Simulation summary

r²SCAN predicts that rock-salt ThN (Fm-3m) has a volume per atom of 17.3 Å^3/atom. Experimentally, it has a volume of 17.07 Å³/atom (diffraction).
r2SCAN+rVV10 gives triclinic In13Ge2B2As15S64 (P1) a net magnetization of 0.00 μB per atom.
r²SCAN predicts that a (1 0 -1) slab of monoclinic CsPd2Rh2O8 (C2/m) has a vacuum work function of 4.04 eV.
r²SCAN gives CaY3CuAu3GaSi3 (P63/mmc) a volume per atom of 20.5 Å^3/atom.